Computed values

- CsTlCl3 (cesium thallium trichloride) in Fm-3m, No. 225, uniaxial strain ε = +2% along [111]: PBE hole mass (harmonic mean over directions) 0.651 m_e, energy relative to the unstrained cell 0.205 meV/atom, uniaxial stress, positive in tension 0.066 GPa
- RuRh in P2/m, No. 10, (010) in-plane biaxial strain of +1.5%: PET-OMAD-S (machine-learned potential) energy relative to the unstrained cell 11.12 meV/atom, mean in-plane stress, positive in tension 8.642 GPa
- Pb4Bi2PN in Amm2: PBEsol density of states within about 0.2 eV of the Fermi level 0.509 states/eV per atom
- 1T-tantalum diselenide in P-3m1, No. 164, biaxially strained by +2% in the (0001) plane, cell otherwise fixed: optB88-vdW (remark: without LO-TO splitting) highest zone-center phonon frequency 239 cm-1
- BC2N in Pmm2, -2.25% biaxial strain in the (100) plane, other dimensions held: GW (G0W0 from PBE) computed smallest direct gap 3.353 eV
- Hf3InN4 in Pm-3m, No. 221: PET-OMAD-S (machine-learned potential) lowest optical phonon at the zone centre (negative if imaginary) 137.6 cm⁻¹
- ordered InGa0.5Al0.5Se3 in P-6m2, No. 187: PBE formation energy -0.46 eV/atom
- SiC (silicon carbide) in P63/mmc, No. 194: r2SCAN+D3(BJ) computed band gap 1.20 eV; vs experiment: SiC (α (mainly 6H), P63mc): band gap 2.86 eV (298 K)
- AgTe2Se in I4/mmm, No. 139, uniaxial strain ε = -3% along [001]: PBEsol density of states within about 0.2 eV of the Fermi level 0.492 states/eV per atom, mean Fermi velocity 7.383 10⁵ m/s, uniaxial stress, positive in tension -2.324 GPa
- LaCuOSe (lanthanum copper oxyselenide) in P4/nmm, No. 129: HSE06 computed smallest direct gap 2.739 eV; vs experiment: band gap 2.8 eV (powder, diffuse reflectance absorption edge)
- TiSiO4 (titanium orthosilicate) in Cmmm, No. 65, (001) in-plane biaxial strain of +1.5%: B3LYP computed smallest direct gap 2.977 eV
- SbAlNAs in P3m1, No. 156: PBE (remark: doubtful) density of states within about 0.2 eV of the Fermi level 0.117 states/eV per atom